First-principles data

Within GGA-PBEsol, Cd3SeTe2 in No. 164 is found to have a lattice constant a of 4.139 Å, a lattice constant c of 10.31 Å, a density of 7.287 g/cm³ and a mean distance to the nearest neighbour of 2.918 Å.
Within GGA-PBEsol, a 2D form of Sc4COCl4 is found to have a lattice constant a of 3.355 Å, a lattice constant b of 5.815 Å, a mean distance to the nearest neighbour of 2.374 Å and a height between the outermost atoms of 5.730 Å.
intermetallic Ta3W2Ru5 in No. 10 (-2% (001) biaxial strain) was studied in GGA-PBE, where its lattice constant a equals 6.828 Å, its lattice constant b equals 2.941 Å, its lattice constant c equals 7.719 Å, its density equals 15.31 g/cm³, its mean distance to the nearest neighbour equals 2.640 Å and its shortest distance from Ru to its first shell of neighbours equals 2.608 Å.
Within rev-vdW-DF2, PtPdSe4 in P21/c (+1% biaxial strain in the (001) plane) is found to have a lattice constant a of 5.846 Å, a lattice constant b of 5.983 Å, a lattice constant c of 7.597 Å, a density of 7.717 g/cm³, a mean distance to the nearest neighbour of 2.456 Å and a shortest distance from Se to its first shell of neighbours of 2.446 Å.
Within GGA-PBEsol, yttrium ruthenium silicide (YRu2Si2) in No. 139 is found to have a lattice constant a of 4.136 Å, a lattice constant c of 9.506 Å, a density of 7.090 g/cm³, a mean distance to the nearest neighbour of 2.514 Å, a shortest distance from Si to its first shell of neighbours of 2.355 Å and a longest distance from Si to its first shell of neighbours of 2.499 Å. Measurements on it find a = 4.158, c = 9.546 Å (ThCr2Si2-type body-centered tetragonal, quoted experimental structure).
PdPtS2 in Pmm2 was studied in GGA-PBEsol, where its lattice constant a equals 3.474 Å, its lattice constant b equals 6.084 Å, its lattice constant c equals 6.941 Å, its density equals 8.277 g/cm³ and its mean distance to the nearest neighbour equals 2.305 Å.
Tm2Mn3Sb3O14 in No. 12 was studied in PBE+U, where its lattice constant a equals 12.27 Å, its lattice constant b equals 7.315 Å, its lattice constant c equals 7.243 Å and its β of the conventional cell equals 123.8 °.
Within GGA-PBE, magnesium ruthenium phosphide (MgRuP2) in No. 160 is found to have a lattice constant a of 3.824 Å, a lattice constant c of 19.73 Å, a density of 3.735 g/cm³, a mean distance to the nearest neighbour of 2.318 Å, a shortest distance from P to its first shell of neighbours of 2.240 Å and a longest distance from P to its first shell of neighbours of 2.529 Å.
Within GGA-PBEsol, magnesium cadmium tin phosphide (MgCdSn2P4) in No. 82 (+2% (001) biaxial strain) is found to have a lattice constant a of 6.007 Å, a lattice constant c of 11.22 Å, a density of 4.086 g/cm³, a mean distance to the nearest neighbour of 2.534 Å, a shortest distance from Cd to its first shell of neighbours of 2.578 Å and a longest distance from Cd to its first shell of neighbours of 2.578 Å.
Within GGA-PBE, IrPt4Al7 in P2/m (at 4 GPa) is found to have a lattice constant a of 5.146 Å, a lattice constant b of 4.277 Å, a lattice constant c of 9.479 Å, a density of 9.508 g/cm³, a mean distance to the nearest neighbour of 2.482 Å and a shortest distance from Pt to its first shell of neighbours of 2.446 Å.
Within GGA-PBEsol, lead hafnium titanium oxide (Pb2HfTiO6) in No. 99 (+1.6% (110) biaxial strain) is found to have a lattice constant a of 5.646 Å, a lattice constant c of 4.254 Å, a density of 9.024 g/cm³, a mean distance to the nearest neighbour of 2.044 Å, a shortest distance from Pb to its first shell of neighbours of 2.522 Å and a longest distance from Pb to its first shell of neighbours of 2.879 Å.
Within PBE+D3(BJ), Mo3ReS5Se3 in No. 6 (-0.75% (001) biaxial strain) is found to have a lattice constant a of 5.451 Å, a lattice constant b of 3.140 Å and a density of 6.835 g/cm³.